Computed values

[r²SCAN] Al₂Cu₂Pt₅Rh (space group Amm2): K_0 = 224 GPa
[r²SCAN] LaTi6N9 (space group P-31m): K_0 = 175 GPa
[r²SCAN] niobium monoarsenide (NbAs) (space group Pmmn): K_0 = 171 GPa; vs experiment: NbAs (tetragonal, I41md): bulk modulus 179.6 GPa (powder, 300 K, high-pressure XRD)
[r²SCAN] Sc₂BaO₄ (space group C2/c): K_0 = 129 GPa
[r²SCAN] Li2ZrTeO6 (space group R3): K_0 = 134 GPa
[r²SCAN] Nb₃BiNa₁₁KO₁₆ (space group P1): K_0 = 65 GPa
[r²SCAN] Cr₃B₂ (space group P4/mbm): K_0 = 249 GPa
[r²SCAN] SnMoSb (space group P4/mbm): K_0 = 128 GPa